{"formula": "NaLiHgTe2", "sg": "I-4m2", "xc": "PBEsol", "remark": "without LO-TO splitting", "highest-frequency Γ mode without LO–TO splitting [cm⁻¹]": 276}
{"formula": "C3H6NSb", "sg": "C2/c", "case": "under 2 GPa", "xc": "rVV10", "remark": "without LO-TO splitting", "highest-frequency Γ mode without LO–TO splitting [cm⁻¹]": 3111}
{"formula": "Cd2B2SiO7", "sg": "P-42_1m", "xc": "SevenNet-0 (machine-learned potential)", "remark": "without LO-TO splitting", "highest-frequency Γ mode without LO–TO splitting [cm⁻¹]": 1088}
{"formula": "Ca2ZnO3", "sg": "Immm", "xc": "MACE-MPA-0 (machine-learned potential)", "remark": "without LO-TO splitting", "highest-frequency Γ mode without LO–TO splitting [cm⁻¹]": 448}
{"formula": "ordered Zr0.5Ti0.5O2", "sg": "P-42_1m", "experimental value": "Zr0.5Ti0.5O2 (zirconium titanate, Zr/Ti disordered, Pbcn): highest zone-centre phonon = 790 cm⁻¹ (powder, Raman spectroscopy)", "xc": "PBEsol", "remark": "without LO-TO splitting", "highest-frequency Γ mode without LO–TO splitting [cm⁻¹]": 783}
{"formula": "YPd5Al4", "sg": "P4/mmm", "xc": "PBEsol", "remark": "without LO-TO splitting", "highest-frequency Γ mode without LO–TO splitting [cm⁻¹]": 326}
{"formula": "Zn2SnSiO6", "sg": "R3", "xc": "SevenNet-l3i5 (machine-learned potential)", "remark": "without LO-TO splitting", "highest-frequency Γ mode without LO–TO splitting [cm⁻¹]": 715}
{"formula": "Co2Al2Cu", "sg": "R3m", "xc": "MACE-MPA-0 (machine-learned potential)", "remark": "without LO-TO splitting", "highest-frequency Γ mode without LO–TO splitting [cm⁻¹]": 294}